Simulation summary

- Ni9In2GaN3 [P-3m1, No. 164]: PET-OMat-S (machine-learned potential) bulk modulus 178 GPa
- B1 InN, with the lattice vectors of HfN: rev-vdW-DF2 bulk modulus 299 GPa; vs expt.: unstrained InN (Fm-3m): bulk modulus 170 GPa
- K5AgAs2 [R-3m, No. 166]: r2SCAN bulk modulus 20 GPa
- TiTa2Al2 [P4/mbm, No. 127]: r2SCAN bulk modulus 163 GPa